Task: estimate the r²SCAN result for AlSb in P4₂/mnm.
Answer: lowest zone-centre optic mode frequency (negative when imaginary) 20.29 cm-1, Tr(κ_L)/3 at 300 K 20.04 W/mK, in-plane (⊥ c) lattice thermal conductivity at 300 K 17.32 W/mK, c-axis phonon thermal conductivity κ_ph at T = 300 K 25.48 W/mK and average lattice thermal conductivity of the isotopically pure crystal at 300 K 20.45 W/mK
Experimentally, AlSb (F-43m) has a thermal conductivity of 0.6 W/(cm K) (298 K, lattice part) and a thermal conductivity of 56 W/(m K) (300 K). Experimentally, AlSb (zincblende, F-43m) has a thermal conductivity of 0.56 W/(cm K) (polycrystal, 300 K, large grain).